| compound | symmetry | system | lab value | theory | remark | result |
|---|---|---|---|---|---|---|
| InAlS2Se | Cmc2_1 | +3% (010) biaxial strain | - | rev-vdW-DF2 | - | electron effective mass m* 0.18 m_0 |
| palladium selenide (PdSe) | R-3m | - | - | SCAN | - | D(E) averaged from about 0.2 eV below to about 0.2 eV above E_F 0.526 states/eV per atom; average v_F 6.741 10⁵ m/s |
| yttrium palladium silicide (Y2PdSi) | P2_1/m | - | - | MACE-MPA-0 (machine-learned potential) | - | lowest ω_opt(Γ) (< 0 if imaginary) 73.23 1/cm |
| AgCdAsS4 | I-4 | - | - | DFT-HSE06 | - | E_form -0.28 eV atom⁻¹ |
| C34H26 | P-1 | under 0.5 GPa pressure | C34H26 (P-1) at ambient pressure: volume 10.18 Å³/atom (293 K, diffraction) | r2SCAN+D3(BJ) | - | V/N 9.0 Å3/atom |
| Sc3InN4 | C2/c | +3% biaxial strain in the (001) plane, other dimensions held | - | mBJ | - | theoretical band gap E_g 1.85 eV |
| MgB2GeO6 | R-3 | - | - | DFT-PBEsol | without LO-TO splitting | highest phonon wavenumber at q = 0 (without LO–TO splitting) 1232 1/cm |
| intermetallic CoNi5 | Cmmm | - | - | TM | - | D(E) averaged from about 0.2 eV below to about 0.2 eV above E_F 1.200 states/eV per atom; spin polarisation near the Fermi level -74.65 %; max. atomic spin moment m_s 1.761 μB |
| LiScZr2O6 | R3 | - | - | N12-SX | - | electron effective mass m* 1.85 m_0 |
| intermetallic Ni2CuSn4 | R-3m | - | - | PET-OMAD-S (machine-learned potential) | - | V/N 18.4 Å3/atom |
| intermetallic TiPt8 | I4/mmm | -1% [001] uniaxial strain | - | DFT-PBEsol | - | D(E) averaged from about 0.2 eV below to about 0.2 eV above E_F 0.908 states/eV per atom; energy difference ΔE with respect to the unstrained lattice 0.858 meV per atom; uniaxial stress (+ tensile, − compressive) -1.815 GPa |
| intermetallic Fe4CoPd2Ni | I4/mmm | - | - | DFT-PBEsol | - | theoretical band gap E_g 0.00 eV |
| Al2SeSCl2 | Pm | +1.2% uniaxial strain along [010] | - | rev-vdW-DF2 | - | E_onset (α = 10 μm⁻¹) 4.186 eV; spectral reflectance at 589 nm 14.48 %; index of refraction n for 589 nm light 2.228; k (589 nm) 0.000; index of refraction n for 193 nm light 1.904; k (193 nm) 1.498 |
| intermetallic Sc6Ru3Au2 | Immm | - | - | DFT-r2SCAN | - | theoretical band gap E_g 0.00 eV |
| SiP2O6F2 | P-3 | +0.75% biaxial strain in the (0001) plane | - | HLE16 | doubtful | directionally averaged hole effective mass (harmonic mean) 3.296 m_0 |
| intermetallic Mn3Co4Ga | I4_1/amd | - | - | PBEsol+DMFT | - | theoretical band gap E_g 0.00 eV |